Simulation summary

When a (100)-oriented Rb$_2$KTcO$_4$ surface (space group I-4) (6.3 Å thin film) is calculated with WC, the theoretical direct gap E$_g$,dir is 0.452 eV.
When the (010) surface of Ge4S2SeTe (space group P21/m) (5.9 Å film) is calculated with HSE06, the theoretical direct gap E$_g$,dir is 0.964 eV.
When HfZr$_2$S$_6$ (space group P-31m) is calculated with HSEsol, the theoretical direct gap E$_g$,dir is 2.407 eV.
Measurements on CdSe0.6Te0.4 (hexagonal, P63mc) find a band gap of 1.55 eV (film, optical absorption). We ran PBEsol on the (010) surface of Cd5Se3Te2 (space group R3m) (8.8 Å film) and found that its theoretical direct gap E$_g$,dir is 1.321 eV.
We ran HSE06 on a (001)-oriented HfTi$_2$GeO$_8$ surface (space group Immm) (9.8 Å thin film) and found that its theoretical direct gap E$_g$,dir is 3.098 eV.
We ran PBEsol on a (010)-oriented TlHfS$_2$Cl surface (space group P2$_1$/m) (12.8 Å thin film) and found that its theoretical direct gap E$_g$,dir is 1.104 eV.
When a (100)-oriented K$_4$AgCl$_5$ surface (space group I4) (9.5 Å thin film) is calculated with HSE06, the theoretical direct gap E$_g$,dir is 4.877 eV.
We ran PBEsol on a (11-20)-oriented KBrF$_6$ surface (space group R-3m) (11.5 Å thin film) and found that its theoretical direct gap E$_g$,dir is 3.746 eV.
When a (10-10)-cut slab of CdSe (~11 Å thick, outermost Se replaced by Te) is calculated with PBEsol, the theoretical direct gap E$_g$,dir is 0.751 eV.
When a (001)-oriented Ca$_3$VN$_3$ surface (space group Cmcm) (12.5 Å thin film) is calculated with HSE06, the theoretical direct gap E$_g$,dir is 1.021 eV.
We ran HSE06 on the (100) surface of Hf2PtSi2 (space group P4/mbm) (6.3 Å film) and found that its theoretical direct gap E$_g$,dir is 0.562 eV.
Experimentally, SrZnO2 (Pnma) has a band gap of 3.95 eV (nanostructure, optical absorption edge). When the (10-10) surface of SrZnO2 (space group P3121) (6.5 Å film) is calculated with HISS, the theoretical direct gap E$_g$,dir is 4.093 eV.
We ran r2SCAN+rVV10 on a free-standing 2D crystal of PbAt$_2$ (space group R-3m) (number of layers: 3) and found that its theoretical direct gap E$_g$,dir is 2.077 eV.
When AlOCl (space group Pca2$_1$) is calculated with HSE06+D3, the theoretical direct gap E$_g$,dir is 5.689 eV and the hole eff. mass (directional harmonic avg.) is 1.678 m0.
We ran r2SCAN+D3(BJ)-ATM on a sheet of Sc2O2ClBr (space group Pmm2) (1 layer) and found that its theoretical direct gap E$_g$,dir is 3.937 eV.
We ran HSE06 on a (11-20)-oriented Ca$_2$MgS$_3$ surface (space group P-3m1) (9.7 Å thin film) and found that its theoretical direct gap E$_g$,dir is 3.032 eV.
We ran HISS+SOC on the (110) surface of NaRaIrH6 (space group F-43m) (8.4 Å film) (remark: doubtful: the cells may differ in a second way, such as a distortion that only some of them made, so their differences needn't come from the stated change) and found that its theoretical direct gap E$_g$,dir is 4.221 eV.
When Ca2WO5 (space group C2) is calculated with BEEF-vdW, the theoretical direct gap E$_g$,dir is 3.884 eV.
When a (11-20)-oriented GaAl$_2$B$_2$As$_5$ surface (space group R3m) (7.5 Å thin film) is calculated with HSE06, the theoretical direct gap E$_g$,dir is 1.732 eV.
When a (110)-oriented RbHgBr$_3$ surface (space group C2/m) (8.3 Å thin film) is calculated with r2SCAN, the theoretical direct gap E$_g$,dir is 2.960 eV.
When the (10-11) surface of CaSnO3 (space group R-3) (18.2 Å film) is calculated with PBEsol, the theoretical direct gap E$_g$,dir is 2.231 eV.
We ran LDA on a free-standing 2D crystal of Pt$_2$Se$_3$Te (space group P2$_1$/m) (1 monolayer) and found that its theoretical direct gap E$_g$,dir is 0.750 eV.
When MgGeN2 (Pna21) is measured, the band gap is 4.28 eV (film, optical transmittance). When a (110)-oriented MgGeN$_2$ surface (space group I-42d) (10.0 Å thin film) is calculated with r2SCAN, the theoretical direct gap E$_g$,dir is 2.373 eV.
In experiments on GeO2 (rutile, P42/mnm), the band gap is 4.68 eV. We ran HSE06 on GeO$_2$ (space group C2/m) and found that its theoretical direct gap E$_g$,dir is 4.444 eV.
We ran PBEsol on BaCa$_3$Se$_4$ (space group P4/mmm) and found that its theoretical direct gap E$_g$,dir is 1.774 eV.
We ran HSE12 on a (110)-oriented chalcopyrite ZnSnN$_2$ surface (5.0 Å thin film) and found that its theoretical direct gap E$_g$,dir is 1.891 eV.
When a (100) film of Ba2MgAsSb (about 10 Å thick (on the ordered crystal's own axes), with Ca for the outermost Ba) is calculated with HSE12s, the theoretical direct gap E$_g$,dir is 1.318 eV.
We ran SG4 on a (11-20)-oriented Y$_3$C$_2$ surface (space group P-3m1) (7.2 Å thin film) (remark: doubtful: the gap is so narrow that the bands may be crossed or inverted) and found that its theoretical direct gap E$_g$,dir is 0.214 eV.
We ran HSE12 on a (11-20)-oriented Sr$_2$SbBr surface (space group R-3m) (11.9 Å thin film) and found that its theoretical direct gap E$_g$,dir is 1.449 eV.
We ran HSE06+D3 on a free-standing 2D crystal of ScI$_3$ (space group R-3) (number of layers: 4) and found that its theoretical direct gap E$_g$,dir is 3.419 eV.
We ran HSE06+D3 on a free-standing 2D crystal of MgS$_2$C$_2$O$_6$F$_6$ (space group R-3) (number of layers: 2) and found that its theoretical direct gap E$_g$,dir is 8.895 eV.
We ran HSE06 on the (110) surface of In2GeS (space group I-42d) (8.5 Å film) and found that its theoretical direct gap E$_g$,dir is 1.422 eV.